| Crystal | Symmetry | System | experimental value | Theory | Result |
|---|---|---|---|---|---|
| Zr2Ni6Rh | C2/m | (010) surface plane | - | r2SCAN meta-GGA | surface energy 2.23 J/m2 |
| WC-type vanadium(III) nitride | - | - | VN (fcc, Fm-3m): formation enthalpy -217.1 kJ/mol | DFT-LDA | formation energy -1.59 eV/atom |
| CaY2Te4 | P21/c | spin-restricted | - | r2SCAN+rVV10 | volume 35.5 Å³/atom |
| Ti9O2N8 | P-1 | - | - | r2SCAN meta-GGA | volume 9.8 Å³/atom |
| HoErWB6 | Pbam | (231) surface plane | - | r2SCAN+rVV10 | work function 3.78 eV |
| Nb2In4Ga | P4/mbm | - | - | r2SCAN meta-GGA | density 8.20 g/cm³; cohesive energy 3.80 eV/atom; states at Fermi level 0.42 per eV per atom |
| Y3Hf5N9 | Cm | (20-1) surface plane | - | r2SCAN meta-GGA | surface energy 1.69 J/m2 |
| ReIrPt | Pnma | - | - | r2SCAN+rVV10 | net magnetic moment 0.00 μB/atom |
| Ca3Pb3Bi6Te16 | R-3m | - | - | r2SCAN meta-GGA | bulk modulus 31 GPa |
| PdPb2 | I4/mcm | - | - | r2SCAN meta-GGA | net magnetic moment 0.00 μB/atom |
| CuMnO3 | P-1 | - | - | r2SCAN+U | calculated least direct gap 0.31 eV |
| Sc2Mg2Zr4Nb2Al9 | P-6m2 | - | - | r2SCAN meta-GGA | shear modulus 84 GPa; Young's modulus 200 GPa |
| CdAl2F8 | P42/n | - | - | r2SCAN+U, scaled to measurement | energy of Mn²⁺'s emission from r2SCAN+U 2.42 eV |
| Zr8N7 | Fm-3m | - | - | r2SCAN meta-GGA | shear modulus 124 GPa; Young's modulus 318 GPa |
| ZrNbCoNiSi2 | Pmn21 | - | - | r2SCAN meta-GGA | volume 14.0 Å³/atom |
| beta-stannous selenide | Cmcm | - | SnSe (Fm-3m): volume 27.27 Å³/atom (diffraction) | r2SCAN+rVV10 | volume 26.4 Å³/atom |